First-principles data

crystal, space group, case, functional, result, observed
MgGa2GeN4, I-4, "Ge(Ga)^0 (site 1 of 2), vs. pure elements, 40 atoms/cell", MACE-MPA-0 (machine-learned potential), formation enthalpy 0.99 eV, -
Heusler Co2MnSi (110), Fm-3m, slab thickness = 5.9 Å, r²SCAN, "near-Fermi-level density of states (DOS, window half-width ≈ 0.2 eV) 0.526 states/eV per atom; spin polarization around the Fermi energy 17.54 %; max. atomic spin moment m_s 3.598 Bohr magnetons", -
8H-zinc sulphide, -, -, GGA-PBE, calculated largest eigenvalue gap in the neighborhood of the Fermi level 2.029 eV; calculated occupied-unoccupied gap 2.029 eV, band gap 3.83 eV (8H)
ilmenite CdTiO3, R-3, -, GGA-PBEsol, mean atomic volume 11.8 Å^3/atom, volume 11.85 Å³/atom (diffraction)